- Zn2HgMgTe4 [#160]: PBEsol incompressibility 43 GPa
- ordered Sc0.75Al0.25N [#221], ε_[001] = -1.5%, uniaxial: PBEsol volume per atom 10.5 A^3/atom
- fergusonite lanthanum niobate [#15], biaxially strained by -2% in the (010) plane: PBEsol (remark: without LO-TO splitting) highest Γ-point phonon frequency 794 cm^-1 [measured: LaNbO4 (C2/c): highest zone-centre phonon 803 cm⁻¹ (at room temperature, by Raman spectroscopy, on a polycrystal)]
- BiCa4Te2Br [#139]: r²SCAN formation enthalpy -1.75 eV atom⁻¹
- LuNaP2O6 [#146]: GAM conduction-band effective mass 1.11 m₀
- InSr2O3H [#107]: HSE06+BSE RI at 589 nm (incl. excitons) 2.149
- VTi3C4 [I4/mmm]: PBEsol volume per atom 9.6 A^3/atom
- Ge2S3Te [P3m1]: rVV10 formation enthalpy -0.20 eV atom⁻¹
- nickel germanide [#198]: HSE06 (remark: without LO-TO splitting) highest Γ-point phonon frequency 252 cm^-1
- In3P2As [#164], uniaxial [0001] strain of +1%, laterally clamped: PBEsol ρab (phonon-limited, 300 K) 31.85 μΩ·cm, c-axis ρe-ph at 300 K 31.83 μΩ·cm, λep 0.938, electronic mean free path at T = 300 K 3.739 nm
- PdKRbCl4 [#47]: MS2 (remark: doubtful: it includes the strain energy of another functional's geometry) formation enthalpy -1.50 eV atom⁻¹
- CdSrF4 [#88]: PBEsol lowest zone-center optical phonon frequency (negative if imaginary) 74.62 cm^-1, mean clamped-ion dielectric constant 2.549, zero-frequency electronic refractive index (directional average) 1.597, double refraction (ne − no) 0.002